C4H12Br4FeP (F-43m), +2% biaxial strain in the (001) plane; r2SCAN+D3(BJ); softest optical mode frequency at q = 0 (negative if unstable) 35.28 cm^-1
In₂Sc₃GaN₆ (Pm); r2SCAN meta-GGA; hole effective mass mh* harmonically averaged over directions 0.481 mₑ
Co₂NiIrAl₄ (Pmm2); GGA-PBEsol; density of states within about 0.2 eV of the Fermi energy 0.520 states/eV per atom; spin polarization ratio near the Fermi energy 7.65 %; Hill-averaged shear modulus GH 62.10 GPa; Young's modulus (Voigt–Reuss–Hill average) 168.6 GPa; largest local spin magnetic moment μ_spin 0.388 μB; isotropic Poisson ratio (VRH) 0.357
CaPtAs2 (Cmcm); PET-OMat-S (machine-learned potential); atomic volume 21.3 Å^3/atom
Ag4CuIn3 (P3m1), +1.6% biaxial strain in the (11-20) plane; r2SCAN meta-GGA; atomic volume 19.3 Å^3/atom
Sn₂Te₃ (R-3m), +3.6% equibiaxial strain in (0001); r2SCAN meta-GGA; calculated bandgap energy 0.00 eV
Sr2CaB2Se6 (C2/m), on the lattice of Ba2CaB2Se6; r2SCAN meta-GGA; calculated bandgap energy 1.86 eV
In₃GaNAs₃ (R3m); GGA-PBEsol; atomic volume 23.9 Å^3/atom
Ta₅Os (Cmmm); GGA-PBEsol; calculated bandgap energy 0.00 eV
Na₂MgH₄ (I4/mmm); PET-OMat-S (machine-learned potential) (remark: without LO-TO splitting); highest-frequency Γ mode without LO–TO splitting 1460 cm^-1
NaAg2AlCl6 (R3); GGA-PBEsol; softest optical mode frequency at q = 0 (negative if unstable) 36.23 cm^-1; direction-averaged optical dielectric constant 3.601; long-wavelength refractive index n∞ averaged over polarisation directions 1.897; ne − no -0.053
Ni₂AgAl₅ (P2); r2SCAN meta-GGA; atomic volume 13.9 Å^3/atom
LiHfIrSi (F-43m); HSE06 hybrid DFT; atomic volume 14.4 Å^3/atom
Re₃Ru (Imm2), -1.2% [001] uniaxial strain; r2SCAN meta-GGA; cell parameter a 2.751 angstrom; b-axis lattice constant 8.816 angstrom; cell parameter along the c axis 4.724 angstrom; crystal density 19.12 g/cc; mean nearest-neighbor separation 2.691 angstrom; shortest bond length from Re to its first coordination sphere 2.688 angstrom
KTlI₂ (R-3m), pressure: 4 GPa; vdW-DF-cx; calculated bandgap energy 2.95 eV
Ca₂Ir₄ZnPb₃ (P-4m2); TM; atomic volume 21.1 Å^3/atom
FeCo₂Ga₃ (P4/mmm); PET-OMat-S (machine-learned potential) (remark: without LO-TO splitting); highest-frequency Γ mode without LO–TO splitting 263 cm^-1
Si2H8NO2P (P21/c); HISS; calculated minimum direct energy gap 4.941 eV
ScBiSe₃ (P2₁/m); LDA (VWN); calculated bandgap energy 0.81 eV
MnAgIn₂Te₄ (I-42m), -1.5% equibiaxial strain in (001); HSEsol; calculated bandgap energy 0.00 eV
Zr2TiCo3Cu6 (Fmmm), -1.6% biaxial strain in the (001) plane; HSE06 hybrid DFT; atomic volume 12.9 Å^3/atom
KUCuS₃ (Cmcm); GGA-PBEsol; cell parameter a 3.880 angstrom; b-axis lattice constant 13.88 angstrom; cell parameter along the c axis 10.11 angstrom; crystal density 5.331 g/cc; mean nearest-neighbor separation 2.504 angstrom; shortest bond length from Cu to its first coordination sphere 2.278 angstrom [expt.: a = 3.971 Å (single crystal, 293 K, single-crystal X-ray diffraction, on the paper's own axes)]
Nb2TiWC4 (P3m1); HSE06 hybrid DFT; E_form -0.10 eV atom⁻¹
PbSn₂HgSe₄ (Imma), Imma chemical order, 46% hetero-pairs; PET-OMat-S (machine-learned potential); energy relative to the ordered P2/m structure -0.013 meV atom⁻¹
Y2TaAs3O (Immm); DFT-LDA (remark: doubtful: it includes the strain energy of another functional's geometry); E_form -1.36 eV atom⁻¹
Ba₂SrTa₂O₈ (R-3m), keeping the Ba₂SrV₂O₈ lattice; GGA-PBEsol; hole effective mass mh* harmonically averaged over directions 1.777 mₑ
half-Heusler ErNiSb; GGA-PBEsol; density of states within about 0.2 eV of the Fermi energy 2.609 states/eV per atom; ⟨vF⟩ 0.533 10⁵ m/s; spin polarization ratio near the Fermi energy -92.55 %; Hill-averaged shear modulus GH 52.94 GPa; Young's modulus (Voigt–Reuss–Hill average) 133.5 GPa; elastic stiffness coefficient c11 187.9 GPa
Sc₄CSb₂ (I4/mmm); HSE06 hybrid DFT; density of states within about 0.2 eV of the Fermi energy 0.731 states/eV per atom; Hill-averaged shear modulus GH 46.30 GPa; Young's modulus (Voigt–Reuss–Hill average) 117.7 GPa; elastic stiffness coefficient c11 180.4 GPa; elastic stiffness coefficient c12 27.49 GPa; elastic stiffness coefficient c13 40.61 GPa
AlB₂N₃ (Cm), pressure: 4.5 GPa; rev-vdW-DF2; calculated minimum direct energy gap 3.071 eV
InB₃N₄ (Amm2), +0.75% equibiaxial strain in (010); TPSS; hole effective mass mh* harmonically averaged over directions 0.458 mₑ; total energy per atom referenced to zero strain 1.527 meV atom⁻¹; average in-plane stress (tensile positive) 3.560 GPa
BiAlO3 (Pcca); DFT-LDA; calculated bandgap energy 2.27 eV
Na₅CuO₂Te (P4/mmm), +1.2% shear deformation between [100] and [001]; SCAN; calculated minimum direct energy gap 2.146 eV